First-principles data

- orthorhombic RbPbSb (Imm2): HSE calculated least direct gap 0.67 eV
- tetragonal Y$_2$WSiO$_8$ (I$\bar{4}$): HSE calculated least direct gap 4.68 eV, density 6.19 g/cm³
- tetragonal RbScPb (P4/nmm): HSE calculated least direct gap 1.14 eV
- orthorhombic In$_2$GeAs$_2$ (Imm2): HSE calculated least direct gap 0.27 eV
- orthorhombic Cs$_2$CaSnH$_6$ (Amm2): r²SCAN calculated least direct gap 1.76 eV
- orthorhombic Sb(NH$_2$)Se (Immm): r²SCAN+rVV10 calculated least direct gap 0.06 eV
- tetragonal RbHgF$_3$ (I4/mcm): HSE calculated least direct gap 2.57 eV
- rhombohedral Tl$_5$BiGe$_2$I$_{12}$ (R3): HSE calculated least direct gap 2.46 eV
- cubic Ra$_2$LuTaO$_6$ (Fm$\bar{3}$m): HSE calculated least direct gap 5.16 eV, density 9.90 g/cm³, energy above competing phases -89 meV/atom
- tetragonal Sn$_3$O$_2$F$_2$ (P$\bar{4}$2$_1$c): HSE calculated least direct gap 3.86 eV
- triclinic LiBrO$_3$·H$_2$O (P1): HSE calculated least direct gap 5.55 eV
- tetragonal CsCuF$_4$ (I4/mcm): HSE calculated least direct gap 3.25 eV
- monoclinic Li$_2$LaO$_2$(OH) (P2$_1$/m): HSE calculated least direct gap 5.33 eV, density 3.82 g/cm³, energy above competing phases 44 meV/atom
- trigonal TlPb$_3$S$_3$F (P3m1): r²SCAN+rVV10 calculated least direct gap 0.87 eV
- monoclinic Al$_2$HfO$_5$ (P2/m): HSE calculated least direct gap 4.96 eV
- rhombohedral LaAuO$_2$ (R$\bar{3}$m): r²SCAN calculated least direct gap 2.94 eV
- rhombohedral BiCuBr (R$\bar{3}$m): HSE calculated least direct gap 0.68 eV
- rhombohedral HfAs$_2$O$_7$ (R$\bar{3}$): HSE calculated least direct gap 6.40 eV
- orthorhombic Li$_2$SiS$_3$ (Imm2): HSE calculated least direct gap 2.61 eV
- spinel CdGa$_2$O$_4$ (Fd$\bar{3}$m): r²SCAN calculated least direct gap 2.45 eV; vs observed: band gap = 3.5 eV (powder, diffuse reflectance)
- Sr2InSbO6 (P21/c): r²SCAN calculated least direct gap 2.70 eV; vs observed: band gap = 4.2 eV (powder, diffuse reflectance)
- orthorhombic Hf$_3$HF$_{11}$ (Iba2): r²SCAN calculated least direct gap 4.01 eV
- tetragonal CaLa$_2$S$_4$ (I$\bar{4}$2d): HSE calculated least direct gap 3.10 eV; vs observed: CaLa2S4 (Th3P4 type, I-43d): band gap = 2.7 eV (powder)
- cubic Hg$_3$Sb$_2$Se$_6$ (I$\bar{4}$3m): r²SCAN+rVV10 calculated least direct gap 1.92 eV